Computed values

Ca2CdWO6 (P-31c) was studied in r2SCAN+U, where its average volume per atom equals 14.1 Å³ per atom.
Within DFT (r2SCAN), monoclinic Cu2Cr2O7Cl2 (C2/m, no. 12) is found to have an average volume per atom of 18.4 Å³ per atom.
Within r2SCAN+rVV10, orthorhombic La4Cu2O4Se3 (Amm2, no. 38) is found to have an average volume per atom of 19.3 Å³ per atom.
monoclinic Li2MnFeO4 (C2/c, no. 15) was studied in r2SCAN+U, where its average volume per atom equals 9.2 Å³ per atom.
tetragonal LuPt2Si2 (P4/nmm, no. 129) was studied in DFT (r2SCAN), where its average volume per atom equals 16.7 Å³ per atom. Experiment gives LuPt2Si2 (I4/mmm) a volume of 16.67 Å³/atom (diffraction).
monoclinic Tl5ScO4 (C2/m, no. 12) was studied in r2SCAN+rVV10, where its average volume per atom equals 21.4 Å³ per atom.
monoclinic KAuI3 (P21/c, no. 14) was studied in r2SCAN+rVV10, where its average volume per atom equals 38.5 Å³ per atom. When it is measured, the volume is 39.01 Å³/atom (diffraction).
Within r2SCAN+rVV10, hexagonal NaBaAs (P63mc, no. 186) is found to have an average volume per atom of 29.8 Å³ per atom.